## BeGeAsP [Cc]
the RPA on the bulk modulus (on r2SCAN's orbitals) results
B0 (RPA): 87 GPa

## Y₃Cu₂ [Cmmm], (101) slab
r2SCAN results
workfunction: 3.34 eV

## LiSr₃RuO₆ [R3̄c]
r2SCAN results
B0: 106 GPa

## V3Rh5 [Amm2]
OFR2 results
density ρ: 10.40 g/cm3
density of states at the Fermi level: 0.67 per eV per atom

## CsLi2(OH)3 [P21/m]
r2SCAN results
B0: 28 GPa

## rock-salt LaN [Fm3̄m]
r2SCAN results
density ρ: 6.80 g/cm3
ΔE vs. competing phases: 12 meV/atom
atomisation energy per atom: 5.88 eV per atom
lab value: density 6.85 g/cm³ (cubic, theoretical (fully dense) density), cohesive energy 1205 kJ/mol (heats of formation)

## Ba4Bi2O [I4/mmm], gap: HSE06, wavelength: 589, thickness: 500
an independent-particle absorption spectrum with spin-orbit coupling (r2SCAN, with HSE06's shift) results
calculated absorption onset relative to the band gap with spin–orbit coupling: 0.09 eV
index of refraction at λ = 589 nm with spin–orbit interaction: 3.35
birefringence at 589 nm with SOC: 0.312

## Fe₄Ni₅ [I4/mmm]
r2SCAN results
atomic volume: 11.2 A^3/atom

## CuBe₂GaSe₄ [I4̄2m]
r2SCAN results
modulus of rigidity (G): 42 GPa
Young's modulus E: 107 GPa

## BaAg₂Al₃ [P6/mmm]
the RPA on formation and cohesion (on r2SCAN's orbitals) results
atomisation energy per atom within the random phase approximation (RPA): 3.09 eV per atom
random-phase-approximation (RPA) formation energy: -0.27 eV per atom

## Fe₈Co₂Ge [C2/m]
r2SCAN results
atomic volume: 11.8 A^3/atom

## Janus SnSeS [P3m1]
HSE06 results
calculated band gap: 1.62 eV
lab value: SnSeS (alloy, P-3m1): band gap 1.59 eV (nanostructure, diffuse reflectance)

## AlSbO₄ [Cmmm]
the RPA on formation and cohesion (on r2SCAN's orbitals) results
atomisation energy per atom within the random phase approximation (RPA): 4.99 eV per atom
random-phase-approximation (RPA) formation energy: -2.36 eV per atom

## Sc₂FeRu₂Rh₃B₂ [Pbam], (120) slab
r2SCAN results
γ_surf: 2.49 J/m2

## La₂Cu₆P₅ [I4/mmm], (107) slab
r2SCAN results
γ_surf: 0.76 J/m2

## Hf₃TiC₄ [Pm3̄m]
r2SCAN+DMFT at 600 K with a fixed double counting, paramagnetic results
Eg (DMFT, paramagnetic): 0.0 eV
mass enhancement m*/m from DFT+DMFT: 1.02
DMFT-calculated electronic heat capacity coefficient per f.u.: 2.2 mJ/(mol K²)
highest DMFT-calculated instantaneous local moment along the quantization axis: 1.46 μB
maximum persistent local magnetic moment along one axis in the paramagnetic state (DMFT): 0.00 μB

## BeAl₂SiN₄ [I4̄2m]
diffusion Monte Carlo on cohesion (with LDA's fixed nodes) results
E_coh (DMC): 5.80 eV per atom

## mu-Nb₆Fe₇
r2SCAN results
largest atomic magnetic moment: 2.72 μB
μ_0M_s: 0.00 T
abs((N_↑ − N_↓)/(N_↑ + N_↓)) at EF: 0.00 %
ferromagnetic stabilization energy relative to the lowest competing magnetic order: -21 meV per magnetic atom

## AlB2-type TiB₂
r2SCAN results
heat of formation: -1.11 eV per atom
lab value: formation enthalpy -305 kJ/mol, or -1.05 eV/atom (hexagonal)

## Ba(SCN)₂ [C2/c]
HSE06 results
calculated minimum direct band gap: 5.14 eV

## MgGeO₃ ilmenite
HSE06 results
Heyd–Scuseria–Ernzerhof (HSE06) bulk modulus B: 188.6 GPa
G_HSE06: 106 GPa
E (HSE06): 269 GPa
lab value: bulk modulus 187 GPa (ilmenite structure, isothermal, pressure derivative assumed 4, static compression)

## MoBr₂Cl₂ [P2/c]
r2SCAN+D4 results
modulus of rigidity (G): 7 GPa
Young's modulus E: 18 GPa

## C15b HfNi₅
r2SCAN+DMFT at 600 K with a fixed double counting, paramagnetic results
Eg (DMFT, paramagnetic): 0.0 eV
highest DMFT-calculated instantaneous local moment along the quantization axis: 1.01 μB
maximum persistent local magnetic moment along one axis in the paramagnetic state (DMFT): 0.26 μB

## Mg₂SnSiN₄ [I4̄2m], (111) slab
r2SCAN results
remark: may be polar
γ_surf: 2.26 J/m2

## Hf₃Cr₂Ga₆ [Pmmn], (001) slab
r2SCAN results
workfunction: 3.94 eV

## Sn3Se4 [Cmmm], (100) surface
r2SCAN+rVV10 results
workfunction: 4.44 eV

## Y3CoAl3 [C2/m]
r2SCAN results
modulus of rigidity (G): 38 GPa
Young's modulus E: 96 GPa

## CaBe2Ge2-type BaPt₂As₂, (101) slab
r2SCAN results
workfunction: 4.36 eV

## CaNi₂Zn₃ [P6/mmm], (213̄1) slab, spin polarization neglected
r2SCAN results
γ_surf: 1.34 J/m2

## TeCl [C2/m], (401̄) slab
r2SCAN+rVV10 results
γ_surf: 0.18 J/m2

## Sr3SiO [Pnma]
r2SCAN+rVV10 results
heat of formation: -1.53 eV per atom

## ZrSe₃ [P2₁/m]
rev-vdW-DF2 results
heat of formation: -1.09 eV per atom